{"formula": "SbScZr2 (2 1 0) surface", "sg": "P42/mmc, No. 131", "xc": "r²SCAN+rVV10", "surface energy [J/m²]": 1.6}
{"formula": "Ti2V2C3", "sg": "C2/m", "case": "interstitial O", "xc": "DFT (r2SCAN)", "binding energy of one added O atom [eV]": 3.72, "volume that one added O atom takes up [Å³]": 0.9, "change of the cell's net moment with one O atom added [μB]": 0.00}
{"formula": "ordered Mg0.25Hg0.5Zn0.25Te", "sg": "I-42m, No. 121", "xc": "r²SCAN+rVV10", "net moment [μB per atom]": 0.0}
{"formula": "PtGeSe", "sg": "Pca21", "xc": "r²SCAN+rVV10", "energy of formation [eV per atom]": -0.6}
{"formula": "As4Si3", "sg": "I-42m, No. 121", "xc": "DFT (r2SCAN)", "density [g/cm³]": 4.17, "energy above competing phases [meV/atom]": 66, "cohesive energy [eV/atom]": 3.69}
{"formula": "Co5Ga4Mn", "sg": "R-3m, No. 166", "xc": "a learned potential, on slabs that it relaxed and DFT didn't", "mean surface energy of the equilibrium shape, from slabs that a learned potential relaxed and DFT didn't [J/m²]": 2.15, "share of the equilibrium shape on its main form of face, from slabs that a learned potential relaxed and DFT didn't [%]": 40, "flatness of the equilibrium shape, from slabs that a learned potential relaxed and DFT didn't": 1.03, "elongation of the equilibrium shape, from slabs that a learned potential relaxed and DFT didn't": 1, "sphericity of the equilibrium shape, from slabs that a learned potential relaxed and DFT didn't": 0.94}
{"formula": "La2Ni4Si3Zn", "sg": "P4mm, No. 99", "xc": "DFT (r2SCAN)", "density [g/cm³]": 6.64, "energy above competing phases [meV/atom]": 37, "cohesive energy [eV/atom]": 4.84, "states at Fermi level [per eV per atom]": 0.72}
{"formula": "HgSbP", "sg": "P3m1", "xc": "r²SCAN+D4", "bulk modulus [GPa]": 22}
{"formula": "Bi2GeTe4", "sg": "R3m, No. 160", "xc": "HSE06+D3", "net moment [μB per atom]": 0.0}
{"formula": "HgSb2", "sg": "I4122", "case": "(100) surface", "xc": "r²SCAN+rVV10", "surface energy [J/m²]": 0.4}
{"formula": "Al3CdSr (1 1 0) surface", "sg": "I-4m2, No. 119", "xc": "DFT (r2SCAN)", "work function [eV]": 3.8}
{"formula": "AlGe", "sg": "P21/c, No. 14", "xc": "DFT (r2SCAN)", "energy of formation [eV per atom]": 0.0}
{"formula": "BaNiIr2", "sg": "R3m", "xc": "DFT (r2SCAN)", "density [g/cm³]": 10.65, "energy above competing phases [meV/atom]": 65, "cohesive energy [eV/atom]": 5.44, "states at Fermi level [per eV per atom]": 0.65}
{"formula": "AsSSc2", "sg": "R-3m, No. 166", "case": "point defect Si_i", "xc": "DFT (r2SCAN)", "change of the cell's net moment with one Si atom added [μB]": 0.00}
{"formula": "fcc Rh", "xc": "DFT (r2SCAN)", "volume [Å³ per atom]": 14, "experiment": "volume 13.75 Å³/atom (diffraction)"}
{"formula": "CaN3W", "sg": "C2/m, No. 12", "xc": "DFT (r2SCAN)", "shear modulus [GPa]": 43, "Young's modulus [GPa]": 116}
{"formula": "MnNiAl2", "sg": "P4/mmm", "case": "neutral Mn vacancy", "xc": "r²SCAN with the RPA's correction", "energy of a vacancy of Mn with the RPA's correction [eV]": 0.93}
{"formula": "Li5O5Ta", "sg": "C2/m, No. 12", "xc": "hybrid DFT (HSE06)", "calculated least direct gap [eV]": 5.58, "calculated band gap with spin-orbit coupling [eV]": 5.40, "density [g/cm³]": 4.62, "energy above competing phases [meV/atom]": 0}
{"formula": "GaRu16Si15 (2 1 1) surface", "sg": "Fm-3m, No. 225", "xc": "DFT (r2SCAN)", "surface energy [J/m²]": 2.1}
{"formula": "Ge2LaTa2", "sg": "I4/mmm, No. 139", "xc": "r²SCAN+rVV10", "energy of formation [eV per atom]": -0.6}
{"formula": "BrClSn", "sg": "Pnma, No. 62", "xc": "DFT (r2SCAN)", "density [g/cm³]": 4.27, "energy above competing phases [meV/atom]": -11, "cohesive energy [eV/atom]": 2.96}
{"formula": "HfO5Te", "sg": "C2/c, No. 15", "case": "point defect V_O^{0}", "xc": "DFT (r2SCAN)", "change of the net moment by a vacancy [μB]": 0.00}
{"formula": "beta-BiFeO3", "sg": "Pnma, No. 62", "xc": "r²SCAN+U", "energy of formation [eV per atom]": -1.5}
{"formula": "Cr2F12Mg", "sg": "R-3, No. 148", "xc": "r²SCAN+rVV10", "density [g/cm³]": 3.36, "energy above competing phases [meV/atom]": -2, "cohesive energy [eV/atom]": 4.06}